We ran DFT-LDA on Si7C (space group P-43m, cubic) and found that its incompressibility is 114 GPa.
We ran DFT (PBE) on fcc Fe (space group Fm-3m) (remark: not the ground state) and found that its incompressibility is 205 GPa. Experimentally, it has a bulk modulus of 127 GPa (fcc, zero-pressure term of linear pressure fit, synchrotron X-ray diffraction).
We ran PET-OMat-S (machine-learned potential) on CrTi6C4Zr (space group P-6m2, hexagonal) and found that its incompressibility is 153 GPa.
When HfVS4 (space group P21/m, monoclinic) is calculated with DFT (PBEsol), the incompressibility is 86 GPa.
We ran MACE-MPA-0 (machine-learned potential) on Ba4Al2TaNbO12 (space group I4/mmm, tetragonal) and found that its incompressibility is 146 GPa.
We ran revPBE on ScInN2 (space group P-4m2, tetragonal) and found that its incompressibility is 122 GPa.
We ran DFT (PBEsol) on NaAsF6 (space group Fm-3m) and found that its incompressibility is 21 GPa.
When face-centered cubic cobalt is calculated with DFT (PBE), the incompressibility is 212 GPa. Measurements on it find a bulk modulus of 182 GPa (300 K).
We ran PET-OMat-S (machine-learned potential) on InGaPSb (space group Pmm2, orthorhombic) (on the lattice of InGaPAs) and found that its incompressibility is 83 GPa.
We ran MACE-MPA-0 (machine-learned potential) on CrMnO4 (space group Cmmm) and found that its incompressibility is 206 GPa.
When GaAl5P3As3 (space group P3m1, trigonal) is calculated with DFT (PBEsol), the incompressibility is 79 GPa.
When Fe2CTe (space group Pmc21, orthorhombic) is calculated with PET-OMat-S (machine-learned potential), the incompressibility is 102 GPa.
We ran PBE+D3(BJ) on HfPtSe4 (space group P2/m, monoclinic) and found that its incompressibility is 39 GPa.
We ran PET-OMat-S (machine-learned potential) on NbMo (space group Pm-3m, cubic) and found that its incompressibility is 211 GPa.
When cubic titanium carbide (on the lattice of TiN) is calculated with PET-MAD-S 1.6 (machine-learned potential), the incompressibility is 317 GPa. Experimentally, unstrained TiC (Fm-3m) has a bulk modulus of 241 GPa (single crystal, 298 K).
When PbNbO3 (space group Pm-3m, cubic) is calculated with PET-OMat-S (machine-learned potential), the incompressibility is 176 GPa.
We ran DFT (PBEsol) on SnGe (space group P-3m1, trigonal) and found that its incompressibility is 49 GPa.
We ran MACE-MPA-0 (machine-learned potential) on CsAu3Se2 (space group P-3m1, trigonal) and found that its incompressibility is 7 GPa.
We ran DFT-LDA on NaTaSeS (space group P-6m2) and found that its incompressibility is 84 GPa.
We ran PET-OMat-S+D3(BJ) (machine-learned potential) on Ga2AsSb (space group P3m1, trigonal) and found that its incompressibility is 57 GPa.
When CrWVO6 (space group P-421m, tetragonal) is calculated with MACE-MPA-0 (machine-learned potential), the incompressibility is 192 GPa.
When LaRhSn3 (space group I4mm, tetragonal) is calculated with PET-OMat-S (machine-learned potential), the incompressibility is 74 GPa.
We ran PET-OMat-S (machine-learned potential) on Al5Sb3Bi2 (space group R3m, rhombohedral) and found that its incompressibility is 44 GPa.
We ran PET-OMAD-S (machine-learned potential) on Li7TaO6 (space group R3, rhombohedral) and found that its incompressibility is 97 GPa.
We ran DFT (PBEsol) on MgHgS2 (space group P4/mmm, tetragonal) and found that its incompressibility is 81 GPa.
We ran PET-OMat-S (machine-learned potential) on NaBiTe2 (space group R3m, rhombohedral) (remark: doubtful: it relaxed to a cell whose proportions differ from the given one's by over 8%) and found that its incompressibility is 16 GPa.
When CdZnSe2 (space group P3m1, trigonal) is calculated with vdW-DF2, the incompressibility is 41 GPa.
We ran PET-OMat-S (machine-learned potential) on Sn11Si (space group Cm, monoclinic) and found that its incompressibility is 36 GPa.
We ran PET-OMAD-S (machine-learned potential) on Sn5C4Ge (space group R3m, rhombohedral) (remark: doubtful: it relaxed to a cell whose proportions differ from the given one's by over 8%) and found that its incompressibility is 102 GPa.
When Co5Pd3 (space group C2/m, monoclinic) is calculated with PET-OMat-S (machine-learned potential), the incompressibility is 167 GPa.
We ran MACE-MPA-0 (machine-learned potential) on Hf3Co3GeSi2 (space group P-6, hexagonal) and found that its incompressibility is 188 GPa.
We ran DFT (PBEsol) on In2AlAs3 (space group P3m1, trigonal) (on the lattice of In2AlSb3) and found that its incompressibility is 18 GPa.